First-principles data

Q: What does LDA give for tetragonal NaBiSe₂ [I4₁/amd, #141]?
A: The heat of formation is -0.7 eV per atom.

Task: estimate the GGA-PBEsol result for orthorhombic Hg₂ZnSTe₂ [Imm2, #44].
Answer: heat of formation -0.2 eV per atom

Task: estimate the PET-OMat-S (machine-learned potential) result for a sheet of Sn₃S₂Te₂Se₂.
Answer: heat of formation -0.3 eV per atom

Task: estimate the PBE+D3(BJ) result for a sheet of monoclinic InSb₃Te₆ [Cm, #8] (1 monolayer).
Answer: heat of formation -0.1 eV per atom

Task: estimate the TPSS result for trigonal Sc₉B₃In₂Sn [P-3m1, #164] (remark: doubtful: it includes the strain energy of another functional's geometry).
Answer: heat of formation -0.5 eV per atom

Q: What does GGA-PBEsol give for monoclinic Na₂Mg₂SbP [Cm, #8]?
A: The heat of formation is -0.4 eV per atom.

Q: What does WC give for a sheet of Sn₃PbS₂Se₂ (remark: doubtful: it includes the strain energy of another functional's geometry)?
A: The heat of formation is -0.4 eV per atom.

Task: estimate the LDA result for hexagonal zinc telluride [P6₃mc, #186] (remark: doubtful: it includes the strain energy of another functional's geometry).
Answer: heat of formation -0.2 eV per atom
In experiments on ZnTe (F-43m), the formation enthalpy is -119.3 kJ/mol (298 K).

Q: What does SevenNet-l3i5 (machine-learned potential) give for tetragonal Mo₃Re [P4/mmm, #123]?
A: The heat of formation is 0.0 eV per atom.

Q: What does r²SCAN give for cubic Si₄Sn₃Ge [P-43m, #215]?
A: The heat of formation is 0.1 eV per atom.

Task: estimate the SevenNet-0+D3(BJ) (machine-learned potential) result for Hf2TiSnO8 [Immm].
Answer: heat of formation -3.0 eV per atom

Task: estimate the r²SCAN result for orthorhombic Cs₂SnBr₂I₄ [Imm2, #44] (remark: doubtful: it includes the strain energy of another functional's geometry).
Answer: heat of formation -1.3 eV per atom

Task: estimate the GGA-PBEsol result for monoclinic NaSb [P2₁/c, #14] (remark: doubtful: it includes the strain energy of another functional's geometry).
Answer: heat of formation -0.3 eV per atom
Experiment gives NaSb (P21/c) a formation enthalpy of -66.2 kJ/mol (at 298 K).

Q: What does PET-OMat-S+D3(BJ) (machine-learned potential) give for a sheet of monoclinic In₂SeS [Cm, #8] (1 monolayer)?
A: The heat of formation is -0.5 eV per atom.

Task: estimate the r²SCAN result for monoclinic InGaSeTe [Cm, #8] (remark: doubtful: it includes the strain energy of another functional's geometry).
Answer: heat of formation -0.5 eV per atom

Q: What does GGA-PBE give for Cu3Al4 [C2/m]?
A: The heat of formation is -0.1 eV per atom.

Task: estimate the optB86b-vdW result for hexagonal InGaSe₂ [P6₃mc, #186] (remark: doubtful: it includes the strain energy of another functional's geometry).
Answer: heat of formation -0.5 eV per atom

Task: estimate the PBE+D3(BJ) result for rhombohedral InBi₂GaO₆ [R3, #146] (remark: doubtful: it includes the strain energy of another functional's geometry).
Answer: heat of formation -1.5 eV per atom

Task: estimate the GGA-PBEsol result for tetragonal ScAlN₂ [I4₁/amd, #141].
Answer: heat of formation -1.6 eV per atom

Task: estimate the PET-OMAD-S (machine-learned potential) result for tetragonal cesium tetrabromopalladate(II) [P4/mmm, #123].
Answer: heat of formation -1.3 eV per atom

Task: estimate the r²SCAN result for monoclinic Hf₄AuZn [C2/m, #12] (remark: doubtful: it includes the strain energy of another functional's geometry).
Answer: heat of formation -0.3 eV per atom

Q: What does r2SCAN+D4 give for monoclinic Sb₃GaSe₄Te₂ [Cm, #8]?
A: The heat of formation is -0.3 eV per atom.

Q: What does GGA-PBE give for tetragonal PtNiGeSi [P4mm, #99]?
A: The heat of formation is -0.4 eV per atom.

Q: What does rSCAN give for tetragonal CsSnIBr₂ [P4/mmm, #123]?
A: The heat of formation is -1.3 eV per atom.

Task: estimate the GGA-PBEsol result for cubic sodium bismuthide.
Answer: heat of formation -0.4 eV per atom
Experiment gives Na3Bi (P63/mmc) a formation enthalpy of -190.5 kJ/mol, or -0.4936 eV/atom.

Q: What does PET-OMat-S (machine-learned potential) give for Cu3Au-type ZrIr₃?
A: The heat of formation is -0.8 eV per atom.

Q: What does PET-MAD-S 1.6 (machine-learned potential) give for rhombohedral PbCdTe₂ [R-3m, #166]?
A: The heat of formation is -0.5 eV per atom.

Task: estimate the MACE-MPA-0 (machine-learned potential) result for RuOCl2 [Immm] (remark: doubtful: it includes the strain energy of another functional's geometry).
Answer: heat of formation -0.9 eV per atom

Task: estimate the LDA result for Y2LuScTa4O16 [C2].
Answer: heat of formation -3.6 eV per atom

Task: estimate the r²SCAN result for SrCaZn4P4 [C2/m].
Answer: heat of formation -0.8 eV per atom

Task: estimate the PBE+D3 result for monoclinic BaSeS [Cc, #9].
Answer: heat of formation -1.5 eV per atom

Task: estimate the PBE+D3(BJ) result for a sheet of monoclinic TiSnS₂Se₂ [Pm, #6] (1 monolayer).
Answer: heat of formation -0.7 eV per atom